HISS+SOC predicts that tetragonal LaMg2Si2 (space group I4/mmm) has a computed band-gap energy of 0.0 eV.
r2SCAN predicts that tetragonal CdHg3Se4 (space group I-42m) has a computed band-gap energy of 0.0 eV.
HSE06 predicts that Ca3GeO (space group Imma) has a computed band-gap energy of 0.6 eV. Experiment gives it an optical gap of 0.8 eV (from a Tauc plot for a direct gap, at room temperature, by diffuse reflectance, on a pressed powder).
HSE06 gives Sc2RhPd (space group P4/mmm) a computed band-gap energy of 0.0 eV.